Calculated properties

At the HSE06 level, RuNbB (space group P-62m, #189) shows a calculated band gap of 0.0 eV. Measurements on RuNbB (Pmma) find a band gap of 0 eV (a metal, no gap).
At the r2SCAN+rVV10 level, Na2TlInI4 (space group P2/m) shows a volume of 37 Å³/atom.
According to HSE06, Pb4CaTe5 (space group I4/mmm) has a lowest optical phonon at the zone centre (negative if imaginary) of 21.29 cm⁻¹.
According to HSE06+BSE, AlKRbF5 (space group Pmmm, #47) (shear strain of +4.5% between the [010] and [100] directions) has a binding energy of the lowest direct exciton of 1.753 eV, an energy of the lowest bright exciton of 7.118 eV and a refractive index at 589 nm with excitons of 1.427.
According to N12, InAlP2 (space group P3m1) (+1.5% biaxial strain in the (0001) plane) has a volume of 23 Å³/atom.
According to EAM (force field), L12 Ni3Pt has a lowest optical phonon at the zone centre (negative if imaginary) of 153.7 cm⁻¹.
At the TASK level, ZnSiN2 (zinc silicon nitride) (space group R-3m, #166) (under uniaxial strain of +1.5% in the [0001] direction) shows a calculated band gap of 3.7 eV.
According to MACE-MPA-0 (machine-learned potential), Ga2ZnV (space group P4/mmm, #123) has a volume of 14 Å³/atom.
At the LDA level, P (space group R-3m) (at 6 GPa) (remark: without LO-TO splitting) shows a highest zone-center phonon frequency of 541 cm-1. As measured, P (orthorhombic A17 black phosphorus, Cmce) at ambient pressure has a highest zone-centre phonon of 467 cm⁻¹ (Raman).
At the LAK level, ZnCdPbMgTe4 (space group P2/m, #10) (remark: doubtful: it includes the strain energy of another functional's geometry) shows a formation energy of -0.4 eV/atom.
At the PET-OMAD-S (machine-learned potential) level, Zn3AsBr2Cl (space group Pm, #6) shows a volume of 27 Å³/atom.
At the vdW-DF3-opt1 level, SrBaAs2 (space group P-6m2, #187) shows a shear modulus (Hill average) of 21.96 GPa, a Young's modulus (Hill average) of 55.75 GPa, an elastic constant C11 of 72.03 GPa, an elastic constant C12 of 37.04 GPa, an elastic constant C13 of 21.34 GPa and an elastic constant C33 of 63.38 GPa.
At the AM05+U level, AgZnHgI5 (space group P1) shows a hole mass (harmonic mean over directions) of 0.852 m_e.
At the r2SCAN level, CdCaAsH (space group P63mc, #186) (under uniaxial strain of +1% in the [11-20] direction) shows a mean transverse strain of -0.269 %.
According to PBEsol, AlSb (aluminum antimonide) (space group P63/mmc, #194) has a lattice constant a of 4.070 Å, a lattice constant c of 6.421 Å, a density of 5.363 g/cm³, a mean distance to the nearest neighbour of 2.846 Å, a shortest distance from Sb to its first shell of neighbours of 2.846 Å and a longest distance from Sb to its first shell of neighbours of 2.846 Å. When AlSb (F-43m) is measured, the density is 4.26 g/cm³ (300 K).
At the MS0 level, GaLuO3 (space group R-3c, #167) shows a volume of 11 Å³/atom.
According to r2SCAN+SOC, HgPb3S2Se2 (space group R3m, #160) has a formation energy of -0.4 eV/atom.
According to BEEF-vdW, RhIrBaB2 (space group F222, #22) has a density of states within about 0.4 eV of the Fermi level of 0.275 states/eV per atom.
At the PBEsol level, VTa3Ti2C4 (space group C2, #5) (remark: doubtful: it relaxed to a cell whose proportions differ from the given one's by over 8%) shows a longitudinal speed of sound in a polycrystal of 6.261 km/s, a transverse speed of sound in a polycrystal of 3.586 km/s and an elastic Debye temperature of 516.5 K.
At the PET-OMAD-S (machine-learned potential) level, Ti3Ag2Ga (space group P4/mmm) shows a bulk modulus of 118 GPa.
According to HSE06+D3, rhombohedral sulphur (under 1 GPa pressure) has a change in volume of -10.85 %.
According to PET-MAD-S 1.6 (machine-learned potential), La6As2SbBi3 (space group C2/m, #12) (under 6 GPa pressure) has a lowest optical phonon at the zone centre (negative if imaginary) of 41.99 cm⁻¹.
At the PBEsol level, PtMo3 (space group P2/m, #10) shows a lowest optical phonon at the zone centre (negative if imaginary) of 88.34 cm⁻¹.
At the PBEsol level, Mo2CSi (space group Pmn21, #31) shows a volume of 13 Å³/atom.
According to r2SCAN, CsFr2H3 (space group I4/mmm, #139) has a hole mass (harmonic mean over directions) of 0.663 m_e.
At the r2SCAN level, Hg3Zn4S6Se (space group R3m, #160) (under 1 GPa pressure) shows a lattice constant a of 3.943 Å, a lattice constant c of 69.38 Å, a density of 6.051 g/cm³, a mean distance to the nearest neighbour of 2.383 Å and a mean distance from the Zn site to its 4 nearest neighbours of 2.365 Å.
According to HSE06, ZnMg3O4 (space group Pm-3m, #221) (under uniaxial strain of -3% in the [111] direction) has a calculated band gap of 4.3 eV.
At the LAK level, Y2AuCu3 (space group P4mm) shows a density of states within about 0.2 eV of the Fermi level of 0.359 states/eV per atom.
According to r2SCAN, CdCuOS (space group P4/nmm) (-1.5% biaxial strain in the (100) plane) has a density of states within about 0.2 eV of the Fermi level of 0.245 states/eV per atom and a mean in-plane stress, positive in tension of -1.610 GPa.
According to PBEsol, NiK2F2Br2 (space group C2/m, #12) (remark: without LO-TO splitting) has a highest zone-center phonon frequency of 443 cm-1.
At the PET-MAD-S 1.6 (machine-learned potential) level, SnLi2S3 (space group Imm2, #44) shows a shear modulus (Hill average) of 15.00 GPa, a Young's modulus (Hill average) of 39.28 GPa, a Poisson's ratio (Hill average) of 0.310, a longitudinal speed of sound in a polycrystal of 4.361 km/s, a transverse speed of sound in a polycrystal of 2.290 km/s and an elastic Debye temperature of 271.6 K.
According to HSE12s, CdPb2S2Se (space group P-3m1, #164) (under 2 GPa pressure) has a calculated band gap of 1.0 eV.